Computed values

With PBEsol, we obtain for a (001)-oriented slab of AgIrMoW (~10 Å thick, indexed on the ordered crystal's axes, outermost Mo replaced by Ta) a work function of 3.99 eV.
Calculations on trigonal Co3MoRu6 (space group P3m1, No. 156) with HSE06 (remark: doubtful) yield a formation energy of 0.08 eV/atom.
With r²SCAN, we obtain for the (101) surface of Cs2SeF4Cl2 (space group I4/m) (11.6 Å film) an electron affinity of 2.91 eV.
With AM05, we obtain for a neutral Si vacancy (4-fold site) in La2Ni4GaSi3 (space group P-4m2) (30-atom cell, from the pure elements) (remark: doubtful: it includes the strain energy of another functional's geometry) a formation energy of 3.12 eV.
Calculations on the (100) surface of SrNi2ZnF8 (space group Cmmm) (10.2 Å film) with r²SCAN yield an ionization potential of 7.38 eV.
With rVV10, we obtain for the v(Ti) (q = 0) defect (site 3 of 3) in trigonal S5TeTi3 (space group P3m1, No. 156) (vs. pure elements, 36 atoms/cell) a formation energy of 3.60 eV.
With LDA, we obtain for a neutral H interstitial in Pb4Cd3SeTe6 (space group P-1) (28-atom cell, from the pure elements) a formation energy of 0.84 eV.
Calculations on the tetragonal Ga3RhSr(100) surface (space group I4mm, No. 107) (10.8 Å thick film) with r²SCAN yield a mean distance to the nearest neighbour of 2.621 Å, a distance between the film's outermost nuclei of 8.807 Å and a shortest distance between two atoms of 2.435 Å.
Calculations on orthorhombic GaSi3Ti2 (space group Amm2, No. 38) with PET-OMAD-S (machine-learned potential) yield a shear modulus (Hill average) of 97.30 GPa, a Young's modulus (Hill average) of 232.7 GPa, a Poisson's ratio (Hill average) of 0.196, a longitudinal speed of sound in a polycrystal of 7.290 km/s, a transverse speed of sound in a polycrystal of 4.484 km/s and an elastic Debye temperature of 607.2 K.
With r²SCAN, we obtain for Si substituting for Ga (site 2 of 4) in InGa4AlP6 (space group Pmm2) (1 in 8) a lattice constant a of 3.930 Å, a lattice constant b of 3.930 Å, a lattice constant c of 16.31 Å, a mean distance from the doped site to its 4 nearest neighbours of 2.280 Å and a change in volume per atom of -0.771 %.
Calculations on trigonal AlGa2Ni2 (space group P-3m1, No. 164) with r²SCAN yield a formation energy of -0.51 eV/atom.
Calculations on the Ti(W) defect in orthorhombic Bi2O6W (space group Aea2, No. 41) (1 of 4 replaced) with HSE06 yield a theoretical widest gap near the Fermi level of 2.405 eV and a theoretical gap between filled and empty levels of 2.405 eV.
With PBEsol, we obtain for cubic AlCr2Fe (space group F-43m, No. 216) (remark: doubtful) an elastic constant C12 of 152.7 GPa, an elastic constant C44 of 123.3 GPa, a largest spin moment on one atom of 1.095 μB, a Poisson's ratio (Hill average) of 0.282, a longitudinal speed of sound in a polycrystal of 7.256 km/s and a transverse speed of sound in a polycrystal of 3.998 km/s.
With HSE06, we obtain for the monoclinic O3SrV(010) surface (space group P21/m, No. 11) (5.9 Å thick film) a largest spin moment on one atom of 0.802 μB.
With r²SCAN, we obtain for the tetragonal La2O2Sb(100) surface (space group I4/mmm, No. 139) (8.0 Å thick film) (remark: doubtful) a density of states within about 0.2 eV of the Fermi level of 0.249 states/eV per atom.
Calculations on Mg2Rh3In (space group Cmmm) with r²SCAN+D3(BJ) yield a volume of 15.1 Å³/atom.
With MS0, we obtain for triclinic Cd2Te7Zn5 (space group P1, No. 1) a theoretical widest gap near the Fermi level of 1.225 eV and a theoretical gap between filled and empty levels of 1.225 eV.
With TM, we obtain for tetragonal Nb3Ni4Ti (space group I4mm, No. 107) a density of states within about 0.4 eV of the Fermi level of 0.657 states/eV per atom.
Calculations on the tetragonal Au3Mg2Ti(101) surface (space group P4/mmm, No. 123) (12.1 Å thick film) with TM (remark: doubtful: it includes the strain energy of another functional's geometry) yield a surface energy of 1.58 J/m2.
Calculations on the tetragonal Pd4Zn5Zr(110) surface (space group P4/mmm, No. 123) (8.7 Å thick film) with BEEF-vdW (remark: doubtful: it includes the strain energy of another functional's geometry) yield a surface energy of 1.20 J/m2.
With HSE06, we obtain for cubic O3RuSr a volume of 12.0 Å³/atom. Measurements on O3RuSr (Pnma) find a volume of 12.08 Å³/atom (diffraction).
Calculations on the v(Ti) (q = 0) defect (site 1 of 4) in monoclinic Cu2Ru3TaTi4 (space group Cm, No. 8) (vs. pure elements, 30 atoms/cell) with r²SCAN yield a formation energy of 2.77 eV.
With PBEsol, we obtain for rhombohedral BaIr (space group R-3m, No. 166) a density of states within about 0.4 eV of the Fermi level of 1.106 states/eV per atom and a largest spin moment on one atom of 0.122 μB.
With HSE06, we obtain for the cubic InNiPdY(110) surface (space group F-43m, No. 216) (4.6 Å thick film) a theoretical band gap of 0.00 eV.